Computed values

According to r2SCAN+U, LaWO4 in No. 13 has a magnetization M of 0.0 Bohr magnetons per atom.

According to the study of doping limits (r2SCAN, against HSE06's band edges), spinel magnesium indium sulfide has an E_CBM − E_pin for n-type doping of 0.26 eV and a p-type Fermi-level pinning energy above the valence-band maximum of 1.32 eV.

At the the study of a defect in HSE06 (with r2SCAN+rVV10's lattice and size correction) level, the P_i defect in ordered Cd0.875Zn0.125Te in No. 216 shows an EC − ED (HSE06) of 0.71 eV, a HSE06 defect acceptor level above the VBM of 1.06 eV and a HSE06-calculated depth ΔE of the deepest defect level from the closer of Ec and Ev of 0.71 eV.

According to r2SCAN+U, Mg2MoO4 in No. 91 has a formation energy of -2.6 eV/atom.

According to r2SCAN meta-GGA, Al24TiB7N32 in No. 1 has a shear modulus G of 122 GPa and a Young's modulus (Y) of 305 GPa.

According to r2SCAN+rVV10, CaAl2Se2S2 in No. 70 (spin-unpolarized) has a density ρ of 3.24 g cm⁻³ and a cohesive energy (E_coh) of 4.56 eV/atom.

At the r2SCAN+rVV10 level, Ba2Sr6Ag in No. 225 shows a site magnetic moment (max.) of 0.10 Bohr magnetons, a μ0M of 0.01 T and a magnitude of the spin polarisation of the Fermi-level density of states of 3 %.

At the HSE06 hybrid DFT level, Ag2HgGeTeS3 in No. 8 shows a formation energy of -0.3 eV/atom.

Measurements on Y6WO12 (Fm-3m) find a density of 6000 kg/m³. According to HSEsol, Y6WO12 in No. 148 has a calculated smallest valence-to-conduction band separation at the same k-point of 4.71 eV, a density ρ of 6.06 g cm⁻³ and an E_hull (compound itself excluded from the hull) of -16 meV per atom.

At the r2SCAN meta-GGA level, a (0001)-oriented Ba3Si6O9N4 surface in No. 143 (remark: may be polar) shows a surface energy γ of 1.3 J/m2.

According to r2SCAN meta-GGA, hexagonal MnNiGe has a bulk modulus of 138 GPa.

According to DFT (PBEsol), a (110)-oriented Tl2PbBi surface in No. 99 has a work function φ of 3.9 eV.

At the a fit to the RPA's screening (on r2SCAN's bands) level, Cd4BeTe5 in I-4 shows a screening parameter of 1.14 Å⁻¹.

According to r2SCAN meta-GGA, a (100)-oriented AcAl12 surface in No. 139 has a surface energy γ of 0.9 J/m2.

According to HSE06 hybrid DFT, Sc11Ga20NbO48 in No. 22 has a calculated E_gap of 2.3 eV.

According to r2SCAN+U, AgTaWO6 in No. 146 has a magnetization M of 0.0 Bohr magnetons per atom.

At the HSE06 hybrid DFT level, BiAuO2 in Cmcm shows a magnetization M of 0.0 Bohr magnetons per atom.

According to r2SCANh, Ge2TeSe in Pm has a magnetization M of 0.0 Bohr magnetons per atom.

In experiments on NiGe (Pnma), the volume is 13.40 Å³/atom (diffraction). According to r2SCAN meta-GGA, NiGe in P4/nmm has a volume of 13 Å3/atom.

At the RPBE level, Sc5GaS4 in No. 87 shows a DFT-RPBE adsorption energy E_ads of N of -0.09 eV.

According to the study of a defect (r2SCAN, against HSE06's band edges), Mo on Mg's site in MgMo2O7 in P21/c has a defect formation energy E_f (EF at midgap, most favorable chemical potentials) of 1.49 eV.

At the r2SCAN+rVV10 level, ordered Zr0.25Ti0.75N in No. 65 shows a formation energy of -2.0 eV/atom.

At the HSE06+D3 level, ScInSe3 in No. 36 shows a volume of 24 Å3/atom.

According to r2SCAN meta-GGA, Bi2S6O21 in No. 2 has a bulk modulus of 32 GPa.